First-principles data

Calculations on the (010) surface of GeSi2N4 [P21/m] (7.4 Å film) with LDA yield an EA of 4.99 eV.
Calculations on rock salt CdS [Fm-3m] with LDA yield an atomic volume of 19.0 Å3/atom. When CdS (F-43m) is measured, the volume is 24.81 Å³/atom (diffraction).
Calculations on a two-dimensional crystal of monoclinic MoReS4 [C2/m] (2 layers) with PBE+D3(BJ) yield a vacuum work function of 4.41 eV.
With PBE, we obtain for B substituting for Si (next to 1 C) in CSi3 [R3m] (1 in 21) a substitutional energy of -1.02 eV.
With r2SCAN+rVV10, we obtain for a neutral Se vacancy defect (Vac_Se) (site 1 of 3) in trigonal ordered WSe1.5Te0.5 [P3m1] (24-atom cell, from the pure elements) (remark: doubtful: it includes the strain energy of another functional's geometry) an energy of formation of 3.62 eV.
With PBE, we obtain for rhombohedral ordered PbS0.75Se0.25 [R-3m] an atomic volume of 27.7 Å3/atom.
Calculations on a two-dimensional crystal of trigonal CrAsBr [P3m1] (1 layer) with MACE-MPA-0 (machine-learned potential) (remark: doubtful: it includes the strain energy of another functional's geometry) yield a formation energy of -0.19 eV atom⁻¹.
With PBEsol+D3, we obtain for the (111) facet of cubic Cu [Fm-3m] (10.5 Å film) a N(E) within ~0.2 eV of EF of 0.291 states/eV per atom.
Calculations on the (11-20) facet of WC-type MoP (8.0 Å film) with r2SCAN+rVV10 (remark: doubtful: it includes the strain energy of another functional's geometry) yield a surface energy σ of 2.89 J m-2.
With optB86b-vdW, we obtain for a neutral Se vacancy defect (Vac_Se) in hexagonal MoSSe [P-6m2] (24-atom cell) a calculated max. energy gap near EF of 0.350 eV and a calculated E_gap (HOMO-LUMO) of 0.350 eV. As measured, MoSSe (Janus 1H monolayer, P3m1) has an optical gap of 1.75 eV (monolayer, 77 K, photoluminescence).
With PBE, we obtain for monoclinic ordered RuGe0.5Si0.5 [P2_1] a lattice parameter a of 4.807 Å, a b of 4.816 Å, a c of 4.825 Å, a density of 9.006 g cm⁻³, a nearest-neighbor distance averaged over all atoms of 2.427 Å and a lattice angle β of the conventional cell of 91.05 degrees.
Calculations on Ge on the Sb site (Ge_Sb) in trigonal ordered Ga0.5Al0.5As0.5Sb0.5 [P3m1] (under -2% of biaxial strain in the (0001) plane (on the ordered crystal's own axes), 1 in 9) with LDA yield a calculated max. energy gap near EF of 0.281 eV and a calculated E_gap (HOMO-LUMO) of 0.000 eV.